Computed values

| Compound | Symmetry | Case | Functional | Remark | Result | lab value |
|---|---|---|---|---|---|---|
| ZrTiSe4 | P2/m | +1.5% equibiaxial strain in (100) | rVV10 | - | lowest optical phonon frequency at Γ (imaginary shown as negative) -73.69 1/cm | - |
| ZrVBi | I4/mmm | - | HSE | without LO-TO splitting | top zone-centre optical mode 273 1/cm | - |
| PdAuSn4 | P4/mmm | - | HISS | - | average DOS within approximately ±0.2 eV of the Fermi level 0.321 states/eV per atom | - |
| Pd4Ni | Immm | - | PBEsol+SOC | - | average DOS within approximately ±0.2 eV of the Fermi level 1.738 states/eV per atom; maximum local spin moment 0.925 Bohr magnetons; magnitude of the largest atomic orbital magnetic moment 0.098 Bohr magnetons | - |
| Ta3Nb4 | I4/mmm | -2.4% biaxial strain in the (001) plane, other dimensions held | GGA-PBEsol | - | average DOS within approximately ±0.2 eV of the Fermi level 1.385 states/eV per atom; energy difference ΔE with respect to the unstrained lattice 27.04 meV atom⁻¹; mean in-plane stress σ∥ (positive = tensile) -11.14 GPa | - |
| Sr2CN2F2 | P-3m1 | ε_[1-100] = +0.5%, uniaxial | HSE | - | a-axis lattice constant 4.058 Å; lattice parameter c 8.349 Å; mass per unit volume 3.544 g/cc; average nearest-neighbor distance ⟨dNN⟩ 1.955 Å; shortest Sr–neighbor distance in the first coordination shell 2.502 Å; distance from strontium to the furthest atom in its first coordination sphere 2.654 Å | - |
| PbSnTeSe | P21/m | +2.4% shear strain between [100] and [010] | r²SCAN | - | lowest optical phonon frequency at Γ (imaginary shown as negative) -38.70 1/cm | - |
| Sr2Sc2O5 | C2/m | - | GGA-PBEsol | - | hole conductivity effective mass (directional harmonic mean) 1.391 m_e; arithmetic mean of the Voigt and Reuss shear moduli 44.29 GPa; VRH-averaged elastic modulus E 113.4 GPa; polycrystalline Poisson's ratio ν (Hill average) 0.280; longitudinal sound velocity vl (polycrystalline) 5.739 km/s | - |
| InSb (indium antimonide) | Cmcm | (010)-plane biaxial strain: +3.6%, cell clamped out of plane | DFT-LDA | - | average DOS within approximately ±0.4 eV of the Fermi level 0.464 states/eV per atom | - |
| BaMgSbF | P4/nmm | - | PET-OMAD-S+D3(BJ) (machine-learned potential) | - | lattice thermal conductivity at room temperature, averaged over x, y and z 3.734 W/m-K; κL (⊥ c, 300 K) 4.264 W/m-K; c-axis lattice thermal conductivity at room temperature 2.675 W/m-K; average κL at room temperature (isotopically pure) 3.822 W/m-K | - |
| AlBNP | Pmc21 | +1% equibiaxial strain in (001) | r²SCAN | - | calculated minimum direct band gap 1.329 eV | - |
| WRu3 | P63/mmc | constrained to the TaRu3 lattice | GGA-PBEsol | without LO-TO splitting | top zone-centre optical mode 226 1/cm | - |
| Ag2TlPO4 | I-42m | - | SevenNet-l3i5+D3(BJ) (machine-learned potential) | without LO-TO splitting | top zone-centre optical mode 915 1/cm | - |
| TaRh2Al | P4/mmm | - | HSEsol | - | calculated energy gap 0.00 eV | - |
| Ge6SiC | P3m1 | +0.75% equibiaxial strain in (0001) | GGA-PBEsol | without LO-TO splitting | top zone-centre optical mode 628 1/cm | - |
| BaPtTlSn2 | Imm2 | - | GGA-PBEsol | - | average DOS within approximately ±0.2 eV of the Fermi level 0.430 states/eV per atom; arithmetic mean of the Voigt and Reuss shear moduli 23.00 GPa; VRH-averaged elastic modulus E 61.53 GPa; polycrystalline Poisson's ratio ν (Hill average) 0.338; longitudinal sound velocity vl (polycrystalline) 3.139 km/s; S-wave velocity of the polycrystalline material 1.554 km/s | - |
| LiMgLaPd2 | I-4m2 | - | r²SCAN | - | average volume per atom 20.4 Å³/atom | - |
| In5Al3P8 | R3m | - | r²SCAN | - | hole conductivity effective mass (directional harmonic mean) 0.306 m_e | - |
| SnSiO4 | Cmmm | sheared by +4.5% between the [001] and [010] axes | HSE | - | calculated minimum direct band gap 4.085 eV | - |
| 4H-zinc sulfide | - | ε_[11-20] = -2.4%, uniaxial | GGA-PBEsol | - | average volume per atom 19.0 Å³/atom | unstrained ZnS (4-layer polytype, P63mc): volume = 19.81 Å³/atom (diffraction) |
| MgZnSeS | Pna21 | - | r²SCAN | - | mass per unit volume 3.661 g/cc; average nearest-neighbor distance ⟨dNN⟩ 2.396 Å; a-axis lattice constant 6.984 Å; lattice constant b 8.024 Å; lattice parameter c 6.499 Å; mean nearest-neighbour (NN) distance of sulfur for a coordination number of 4 2.395 Å | - |
| Ti2Rh2SbAs | P-4m2 | - | HSE | - | average volume per atom 17.6 Å³/atom | - |
| Ta3NbRh4In2 | Amm2 | - | GGA-PBEsol | - | lowest optical phonon frequency at Γ (imaginary shown as negative) 69.69 1/cm | - |
| 2H-CuAlO2 | P63/mmc | at 4 GPa | PBEsol+DMFT | - | largest long-lived d-shell local moment in the paramagnetic state 0.000 Bohr magnetons; largest equal-time local magnetic moment of any d shell 0.368 Bohr magnetons | - |